Calculated properties

PtNi₃Ge₂ (space group P3m1)
functional: GGA-PBEsol
unit cell dimension a: 3.987 angstrom
unit-cell parameter c: 11.03 angstrom
crystallographic density Dx: 11.29 g/cc
mean nearest-neighbour distance: 2.390 angstrom

CuVO₃ (space group Im-3)
functional: r²SCAN
unit cell dimension a: 7.213 angstrom
crystallographic density Dx: 5.752 g/cc
mean nearest-neighbour distance: 1.941 angstrom
shortest Cu nearest-neighbour distance: 1.955 angstrom
maximum first-shell bond length around copper: 2.555 angstrom
measured: a = 7.248 Å (polycrystal)

Sr₂HgSn (space group P4/mmm), P4/mmm chemical order, 33% hetero-pairs
functional: GGA-PBEsol
mean atomic volume: 30.9 A^3/atom

BaFePdP₂ (space group F222)
functional: GGA-PBEsol
formation energy per atom: -0.81 eV atom⁻¹

GeBiSbTe₄, two-dimensional structure
functional: rev-vdW-DF2
theoretical minimum direct band gap: 0.982 eV

ordered Sn₀.₂Ge₀.₄Si₀.₄ (space group Imm2), +4.5% [100] uniaxial strain
functional: r²SCAN
average DOS within approximately ±0.2 eV of the Fermi level: 0.034 states/eV per atom
ΔE vs. the undeformed cell: 17.47 meV per atom
uniaxial stress (+ tensile, − compressive): 5.077 GPa

Mg₂Gd₃Cd (space group Cmmm)
functional: GGA-PBEsol
mean atomic volume: 26.5 A^3/atom

LaRuC₂ (space group Cmcm)
functional: MS1
average DOS within approximately ±0.2 eV of the Fermi level: 0.548 states/eV per atom

Ga₃Al₃P₄N₂ (space group P3m1), (11-20) biaxial strain, ε = -3.6%
functional: r2SCAN+D4
theoretical bandgap: 0.32 eV

Sr₂Ca₂Sb₂Se (space group I4/mmm), at the lattice parameters of Sr₂Ca₂Sb₂S
functional: BEEF-vdW
directional harmonic mean hole mass ⟨1/mh*⟩⁻¹: 0.370 mₑ

MnCN₂ (manganese(II) carbodiimide) (space group R-3m)
functional: r²SCAN
highest spin magnetic moment among all atomic sites: 4.437 Bohr magnetons

CsTaH6 (space group R-3)
functional: r²SCAN
remark: doubtful
me*: 5.37 mₑ

MoPt2 (space group Immm), +2% biaxial strain in the (010) plane
functional: r²SCAN
unit cell dimension a: 2.812 angstrom
length of lattice vector b: 3.877 angstrom
unit-cell parameter c: 8.473 angstrom
crystallographic density Dx: 17.48 g/cc
mean nearest-neighbour distance: 2.754 angstrom
shortest Mo nearest-neighbour distance: 2.761 angstrom
measured: MoPt2 (Immm): a = 2.765, b = 3.938, c = 8.296 Å (diffraction, on the paper's own axes)

Ba₂TiTaO₆ (space group Fm-3m)
functional: LAK
average DOS within approximately ±0.2 eV of the Fermi level: 0.237 states/eV per atom

Hf₄Cr₃C₂N₅ (space group R3m)
functional: GGA-PBEsol
formation energy per atom: -1.11 eV atom⁻¹

CuAgC8As6 (space group Cm)
functional: r2SCAN+D3(BJ)
mean radius of the first coordination shell around the arsenic site: 1.900 angstrom